Computed values

1. trigonal Ga2BAsSb2 (space group No. 156): PET-MAD-S 1.6 (machine-learned potential) shear modulus (Hill average) 42.83 GPa, Young's modulus (Hill average) 105.5 GPa, elastic constant C11 124.2 GPa, elastic constant C12 33.98 GPa, elastic constant C13 31.00 GPa, elastic constant C33 152.3 GPa
2. monoclinic Co2HfTiSi2 (space group No. 11): GGA-PBE volume 14 Å³ per atom
3. rhombohedral AlInSbAs (space group No. 160), constrained to the InGaSbAs lattice: GGA-PBE mean distance to the nearest neighbour 2.656 Å, mean distance from the Al site to its 4 nearest neighbours 2.640 Å
4. Rb2Ni3SnF12 (space group R-3m): PBE+U formation energy -2.7 eV per atom
5. tetragonal HfTiCN (space group No. 123), under biaxial strain of +0.75% in the (001) plane: MACE-MPA-0 (machine-learned potential) lowest optical phonon at the zone centre (negative if imaginary) 179.6 cm⁻¹
6. Zn3SnS2Se2, two-dimensional (2D) nanosheet: HSE (remark: doubtful) ionization potential 5.3 eV
7. ZrP2 (space group Pnma), +3% uniaxial strain along [010]: r²SCAN density of states within about 0.4 eV of the Fermi level 0.149 states/eV per atom, energy relative to the unstrained cell 9.718 meV/atom, uniaxial stress, positive in tension 5.956 GPa
8. tetragonal In2NSb (space group No. 115): r2SCAN+rVV10 (remark: doubtful) density of states within about 0.2 eV of the Fermi level 0.383 states/eV per atom
9. hcp yttrium: GGA-PBE volume 33 Å³ per atom [measured: volume 33.18 Å³/atom (diffraction)]
10. monoclinic ordered LiCl0.75Br0.25 (space group No. 12), under biaxial strain of -1.5% in the (001) plane: GGA-PBEsol energy relative to the unstrained cell 1.891 meV/atom, mean in-plane stress, positive in tension -1.119 GPa
11. tetragonal Zr2CaBaO6 (space group No. 123): MACE-MPA-0 (machine-learned potential) lowest optical phonon at the zone centre (negative if imaginary) -140.4 cm⁻¹
12. B1 hafnium nitride, under biaxial strain of +0.75% in the (001) plane: revPBE density of states within about 0.2 eV of the Fermi level 0.319 states/eV per atom, mean Fermi velocity 10.44 10⁵ m/s
13. monoclinic AlSc3O6 (space group No. 8): GGA-PBE mean distance from the Sc site to its first shell of neighbours 2.101 Å
14. alpha-cristobalite GeO2 (space group P41212): DFT-LDA hole mass (harmonic mean over directions) 2.383 m_e
15. rhombohedral barium titanate, uniaxially strained by -4.5% along [0001], zero transverse strain: GGA-PBEsol (remark: doubtful) calculated smallest direct gap 1.934 eV [measured: unstrained BaTiO3 (tetragonal, P4mm): smallest direct gap 3.05 eV (single crystal, 298 K, from k^2 extrapolation, optical absorption edge)]
16. Al2PAs (space group P3m1): GW (G0W0@PBE) calculated band gap 2.0 eV
17. tetragonal ordered Li0.8Na0.2F (space group No. 139), strained +3.38% in shear between [001] and [100]: HSE06+D3(BJ) calculated band gap 10.2 eV
18. monoclinic ordered W0.5Mo0.5S2 (space group No. 12), under 1.5 GPa: PBE+D3(BJ) calculated smallest direct gap 1.518 eV [measured: W0.5Mo0.5S2 (alloy, 2H, P63/mmc) at ambient pressure: smallest direct gap 1.94 eV (80 K, reflectance spectroscopy)]
19. tetragonal Pb2KBr5 (space group No. 140): SCAN hole mass (harmonic mean over directions) 1.391 m_e
20. hexagonal Na3Bi (space group P63/mmc): PBEsol+D4 volume 30 Å³ per atom
21. monoclinic MoW2Nb (space group No. 6): PET-MAD-S 1.6 (machine-learned potential) lowest optical phonon at the zone centre (negative if imaginary) 133.2 cm⁻¹
22. trigonal Hg2PbSTe2 (space group No. 156): MACE-MPA-0 (machine-learned potential) formation energy -0.2 eV per atom
23. Ge3Si3N8 (space group Pm), +3% uniaxial strain along [100]: GGA-PBE lattice constant a 8.102 Å, lattice constant b 3.004 Å, lattice constant c 7.876 Å, density 4.175 g/cm³, mean distance to the nearest neighbour 1.776 Å, shortest distance from Si to its first shell of neighbours 1.739 Å
24. 2H-molybdenum ditelluride (space group No. 194), -1% strain applied along the [11-20] axis: HSE06@PBE calculated band gap 1.1 eV [measured: unstrained MoTe2 (2H, P63/mmc): band gap 0.88 eV (300 K, infrared measurement at ambient conditions)]